{"compound": "As2SO5", "space_group": "Cm", "system": "at 5 GPa", "method": "r2SCAN", "calculated smallest valence-to-conduction band gap at the same k-point [eV]": 3.313}
{"compound": "β-InSe", "measured": "band gap = 1.28 eV", "method": "evGW@r2SCAN", "calculated smallest valence-to-conduction band gap at the same k-point [eV]": 1.534}
{"compound": "Cs2ScCl5", "space_group": "P4/mmm", "method": "MS0", "calculated smallest valence-to-conduction band gap at the same k-point [eV]": 4.297}
{"compound": "Ca5Bi2O2", "space_group": "P4/mmm", "system": "biaxially strained by +3.6% in the (001) plane", "method": "HSE06", "calculated smallest valence-to-conduction band gap at the same k-point [eV]": 1.585, "median ħω of optical transitions [eV]": 4.493, "E_strained − E_unstrained [meV per atom]": 22.59, "average in-plane normal stress (+ tensile, − compressive) [GPa]": 4.002}
{"compound": "LaBrClI", "space_group": "P-1", "method": "LDA", "calculated smallest valence-to-conduction band gap at the same k-point [eV]": 2.633}
{"compound": "CI4", "space_group": "C2/c", "method": "r2SCAN+D3(BJ)", "calculated smallest valence-to-conduction band gap at the same k-point [eV]": 1.330}
{"compound": "LiCaCl3", "space_group": "Cmc21", "method": "HSE06+D3(BJ)", "calculated smallest valence-to-conduction band gap at the same k-point [eV]": 7.015}
{"compound": "In8Al2P8BiSb", "space_group": "Pm", "system": "biaxially strained by +1% in the (010) plane", "method": "HSE06", "calculated smallest valence-to-conduction band gap at the same k-point [eV]": 0.419}
{"compound": "LiS", "space_group": "P63/mmc", "system": "biaxially strained by +4.5% in the (0001) plane", "method": "TPSS", "calculated smallest valence-to-conduction band gap at the same k-point [eV]": 1.647}
{"compound": "half-Heusler TiPtGe", "space_group": "F-43m", "method": "MS2", "calculated smallest valence-to-conduction band gap at the same k-point [eV]": 1.945}
{"compound": "δ-GaSe", "system": "uniaxial [1-100] strain of +2.4%", "measured": "GaSe (P63mc): band gap = 3.5 eV (film, 1 layer, 77 K, scanning tunnelling spectroscopy)", "method": "LDA", "calculated smallest valence-to-conduction band gap at the same k-point [eV]": 0.581}
{"compound": "CaSbO3", "space_group": "C2/m", "system": "at the lattice parameters of SrSbO3", "method": "HSE06", "calculated smallest valence-to-conduction band gap at the same k-point [eV]": 2.947, "isotropic shear modulus μ (Hill approximation) [GPa]": 48.40, "isotropic Young's modulus in the Voigt–Reuss–Hill (VRH) scheme [GPa]": 126.9, "Poisson's ratio (Hill)": 0.311, "longitudinal sound speed in the polycrystalline material [km s⁻¹]": 6.011, "S-wave velocity of the polycrystalline material [km s⁻¹]": 3.150}